Computed values

## LaPt2Si2 [P4/nmm]
GGA-PBEsol results
E_form: -1.17 eV per atom

## InBi2SbTe6 [Pm], isolated sheet, layer count 1
PBE+D3 results
E_form: -0.16 eV per atom

## TiZr3Hf4S16 [P-3m1]
MACE-MPA-0+D3(BJ) (machine-learned potential) results
E_form: -1.63 eV per atom

## Zn2HgCdSe2S2 [Pm]
DFT-LDA results
E_form: -0.58 eV per atom

## lithium osmate (LiOsO3) [R-3c]
SevenNet-0 (machine-learned potential) results
E_form: -1.34 eV per atom

## ordered In0.5Ga0.5Bi [P42/nmc]
GGA-PBE results
E_form: 0.03 eV per atom

## ZnTe [F-43m]
GGA-PBEsol results
E_form: -0.39 eV per atom
lab value: formation enthalpy -119 kJ/mol (at 298 K)

## AlB3N4, sheet
rSCAN results
remark: doubtful: it includes the strain energy of another functional's geometry
E_form: -1.02 eV per atom

## ordered Sn0.2Ge0.4Si0.4 [Cm]
DFT-LDA results
remark: doubtful: it includes the strain energy of another functional's geometry
E_form: 0.07 eV per atom

## WMoNa4O8 [F-43m]
r2SCAN+rVV10 results
E_form: -2.31 eV per atom

## rhombohedral diindium trioxide
DFT-LDA results
E_form: -1.89 eV per atom
lab value: formation enthalpy -925.92 kJ/mol (α, 298 K)

## Ni2TiBaSb2 [R3m]
GGA-PBEsol results
E_form: -0.61 eV per atom